Calculated properties

Task: estimate the SCAN result for VNb2CN2 in P3m1 (on the lattice of VW2CN2).
Answer: calculated E_gap 0.0 eV

Q: What does PBE+rVV10L give for In2TlScBr6 (indium thallium scandium bromide) in Fm-3m, cubic (pressurized to 8 GPa)?
A: The calculated E_gap is 1.0 eV.

Q: What does SCAN give for Sc4GaN5 in R-3m (on the lattice of Sc4InN5)?
A: The calculated E_gap is 0.8 eV.

Task: estimate the r2SCAN result for YSc2AlN4 in P2/m (-3% uniaxial strain along [010]).
Answer: calculated E_gap 0.6 eV

Q: What does B3LYP give for Li2BiNbO6 in Amm2 (+3% uniaxial strain along [010], other dimensions held)?
A: The calculated E_gap is 2.1 eV.

Q: What does PBE give for WN2 (tungsten nitride) in Fd-3m, cubic (uniaxial strain ∥ [001]: +1.5%)?
A: The calculated E_gap is 0.7 eV.

Task: estimate the PBE result for HfGeSi4N8 in I-4, tetragonal.
Answer: calculated E_gap 2.6 eV

Q: What does HSE06@PBE give for a two-dimensional structure of BiSbSe2Te?
A: The calculated E_gap is 1.3 eV.

Task: estimate the GW (G0W0@PBE) result for rock-salt BaSe (pressurized to 0.5 GPa).
Answer: calculated E_gap 3.0 eV
As measured, BaSe (NaCl type, Fm-3m) at ambient pressure has a band gap of 3.42 eV (single crystal, 2 K, indirect, X conduction band to Γ valence band).

Q: What does HSE06+SOC give for fluorite CdF2?
A: The calculated E_gap is 5.0 eV.
In the lab, it shows a band gap of 8.0 eV (cubic fluorite).

Task: estimate the PBE0 result for YbNbO4 in Cmmm (remark: 4f levels left out).
Answer: calculated E_gap 4.5 eV
Experiment gives YbNbO4 (monoclinic fergusonite, C2/c) a band gap of 4.9 eV (powder, UV-vis diffuse reflectance).

Q: What does optB88-vdW give for NbWS3Se in C2/m (+1.5% biaxial strain in the (100) plane)?
A: The calculated E_gap is 0.0 eV.

Task: estimate the RPBE result for Au3P (gold phosphide) in P-3m1, trigonal.
Answer: calculated E_gap 0.0 eV

Q: What does PBE0@PBE give for Ga3AlP4 (gallium aluminum phosphide) in Amm2, orthorhombic (ε_biax = +1.5% in the (001) plane)?
A: The calculated E_gap is 2.6 eV.

Task: estimate the PBE0@PBE result for a two-dimensional structure of Sn2ZrPtS4Se4 (uniaxial ΔL/L0 = +3% along the in-plane direction orthogonal to a shortest lattice vector).
Answer: calculated E_gap 1.6 eV

Q: What does PBEsol give for HfTi4N5 (hafnium titanium nitride) in Immm, orthorhombic (pressurized to 16 GPa)?
A: The calculated E_gap is 0.0 eV.